DFT results

Task: estimate the r2SCAN result for CaCuVO4(OH) [P212121] (remark: the magnetic order is undecided).
Answer: site magnetic moment (max.) 0.69 Bohr magnetons, magnetic polarization J 0.12 T and magnetic energy difference ΔE = E_other − EFM (lowest-energy other order) 0.0 meV per magnetic atom

Task: estimate the r2SCAN result for tetragonal TiOF [#123] (remark: the magnetic order is undecided).
Answer: site magnetic moment (max.) 0.22 Bohr magnetons, magnetic polarization J 0.00 T, magnitude of the spin polarisation P at the Fermi energy 0.00 % and magnetic energy difference ΔE = E_other − EFM (lowest-energy other order) -2 meV per magnetic atom

Task: estimate the r2SCAN result for orthorhombic Hf24MnSi15 [#44].
Answer: site magnetic moment (max.) 3.22 Bohr magnetons, magnetic polarization J 0.05 T, magnitude of the spin polarisation P at the Fermi energy 3 % and magnetic energy difference ΔE = E_other − EFM (lowest-energy other order) 7 meV per magnetic atom

Task: estimate the r2SCAN result for rhombohedral Hf2ZrFe9 [#166].
Answer: site magnetic moment (max.) 2.62 Bohr magnetons, magnetic polarization J 1.25 T, magnitude of the spin polarisation P at the Fermi energy 13 % and magnetic energy difference ΔE = E_other − EFM (lowest-energy other order) 83 meV per magnetic atom

Task: estimate the r2SCAN+rVV10 result for orthorhombic La2AlGe2 [#71].
Answer: site magnetic moment (max.) 0.11 Bohr magnetons, magnetic polarization J 0.06 T, magnitude of the spin polarisation P at the Fermi energy 16 % and magnetic energy difference ΔE = E_other − EFM (lowest-energy other order) 10 meV per magnetic atom

Q: What does r2SCAN give for monoclinic Zn3FeSn4P16O48 [#3] (remark: the magnetic order is undecided)?
A: The site magnetic moment (max.) is 3.43 Bohr magnetons, the magnetic polarization J is 0.05 T and the magnetic energy difference ΔE = E_other − EFM (lowest-energy other order) is 0.0 meV per magnetic atom.

Task: estimate the r2SCAN+rVV10 result for monoclinic CeBi3Se6 [#11] (remark: the magnetic order is undecided).
Answer: site magnetic moment (max.) 1.00 Bohr magnetons and magnetic polarization J 0.00 T

Task: estimate the HSEsol result for triclinic AgSi29N40 [#1] (remark: the magnetic order is undecided).
Answer: site magnetic moment (max.) 0.25 Bohr magnetons and magnetic polarization J 0.02 T

Q: What does r2SCAN give for monoclinic In24CrSi23O72 [#5] (remark: the magnetic order is undecided)?
A: The site magnetic moment (max.) is 1.63 Bohr magnetons and the magnetic polarization J is 0.01 T.

Task: estimate the r2SCAN result for monoclinic Mo11FeSi24 [#5].
Answer: site magnetic moment (max.) 2.02 Bohr magnetons, magnetic polarization J 0.00 T and magnetic energy difference ΔE = E_other − EFM (lowest-energy other order) -9 meV per magnetic atom

Q: What does r2SCAN give for rhombohedral CuMo17N36 [#160] (remark: the magnetic order is undecided)?
A: The site magnetic moment (max.) is 0.29 Bohr magnetons, the magnetic polarization J is 0.02 T and the magnitude of the spin polarisation P at the Fermi energy is 91 %.

Q: What does HSE06 give for Ba2NbVO6 [I4/mmm]?
A: The site magnetic moment (max.) is 1.51 Bohr magnetons, the magnetic polarization J is 0.00 T and the magnetic energy difference ΔE = E_other − EFM (lowest-energy other order) is -16 meV per magnetic atom.

Task: estimate the r2SCAN+rVV10 result for tetragonal Hf4MnBi2 [#140].
Answer: site magnetic moment (max.) 2.07 Bohr magnetons, magnetic polarization J 0.00 T, magnitude of the spin polarisation P at the Fermi energy 0.00 % and magnetic energy difference ΔE = E_other − EFM (lowest-energy other order) -7 meV per magnetic atom

Task: estimate the HSE06 result for SrFeIrO6 [P312] (remark: the magnetic order is undecided).
Answer: site magnetic moment (max.) 2.61 Bohr magnetons, magnetic polarization J 0.00 T and magnetic energy difference ΔE = E_other − EFM (lowest-energy other order) -1 meV per magnetic atom

Task: estimate the r2SCAN result for CrCoGe [P63/mmc].
Answer: site magnetic moment (max.) 2.91 Bohr magnetons, magnetic polarization J 0.00 T, magnitude of the spin polarisation P at the Fermi energy 0.00 % and magnetic energy difference ΔE = E_other − EFM (lowest-energy other order) -146 meV per magnetic atom

Task: estimate the r2SCAN result for cryolite-type Na3CrF6 (remark: the magnetic order is undecided).
Answer: site magnetic moment (max.) 2.39 Bohr magnetons, magnetic polarization J 0.29 T and magnetic energy difference ΔE = E_other − EFM (lowest-energy other order) 0.0 meV per magnetic atom

Task: estimate the r2SCAN+rVV10 result for TlO(CH4N2)(CH4PO3N2)(CH5PO3N2)2(OH)2 [P1] (remark: the magnetic order is undecided).
Answer: site magnetic moment (max.) 0.80 Bohr magnetons, magnetic polarization J 0.05 T and magnetic energy difference ΔE = E_other − EFM (lowest-energy other order) 1 meV per magnetic atom

Task: estimate the r2SCAN result for HoGa [Cmcm] (remark: 4f moments left out).
Answer: site magnetic moment (max.) 0.08 Bohr magnetons, magnetic polarization J 0.06 T, magnitude of the spin polarisation P at the Fermi energy 37 % and magnetic energy difference ΔE = E_other − EFM (lowest-energy other order) 7 meV per magnetic atom
When it is measured, the ordered moment is 8.8 μB (CrB type, for Ho, 3 K, neutron powder diffraction).

Q: What does r2SCAN give for orthorhombic Co5Ga3 [#65]?
A: The site magnetic moment (max.) is 2.21 Bohr magnetons, the magnetic polarization J is 0.76 T, the magnitude of the spin polarisation P at the Fermi energy is 43 % and the magnetic energy difference ΔE = E_other − EFM (lowest-energy other order) is 39 meV per magnetic atom.

Task: estimate the r2SCAN result for Pu5Ru2Pt [I4/mcm].
Answer: site magnetic moment (max.) 4.80 Bohr magnetons, magnetic polarization J 0.00 T, magnitude of the spin polarisation P at the Fermi energy 0.00 % and magnetic energy difference ΔE = E_other − EFM (lowest-energy other order) -18 meV per magnetic atom

Q: What does r2SCAN give for rhombohedral Sc5C [#166] (remark: the magnetic order is undecided)?
A: The site magnetic moment (max.) is 0.66 Bohr magnetons, the magnetic polarization J is 0.21 T, the magnitude of the spin polarisation P at the Fermi energy is 6 % and the magnetic energy difference ΔE = E_other − EFM (lowest-energy other order) is 2 meV per magnetic atom.

Q: What does r2SCAN+rVV10 give for RbScBr3 [P63/mmc]?
A: The site magnetic moment (max.) is 0.33 Bohr magnetons, the magnetic polarization J is 0.00 T, the magnitude of the spin polarisation P at the Fermi energy is 0.00 % and the magnetic energy difference ΔE = E_other − EFM (lowest-energy other order) is -4 meV per magnetic atom.

Q: What does r2SCAN give for monoclinic Mn3ReO6 [#7] (remark: the magnetic order is undecided)?
A: The site magnetic moment (max.) is 3.96 Bohr magnetons, the magnetic polarization J is 0.43 T, the magnitude of the spin polarisation P at the Fermi energy is 100 % and the magnetic energy difference ΔE = E_other − EFM (lowest-energy other order) is -60 meV per magnetic atom.
As measured, Mn3ReO6 (P21/c) has an ordered moment of 4.5 μB (for Mn, the largest, on the perovskite's A sites, at 10 K, by neutron diffraction, on a powder).

Q: What does r2SCAN+rVV10 give for tetragonal ZrAu [#123]?
A: The site magnetic moment (max.) is 0.36 Bohr magnetons, the magnetic polarization J is 0.00 T, the magnitude of the spin polarisation P at the Fermi energy is 0.00 % and the magnetic energy difference ΔE = E_other − EFM (lowest-energy other order) is -8 meV per magnetic atom.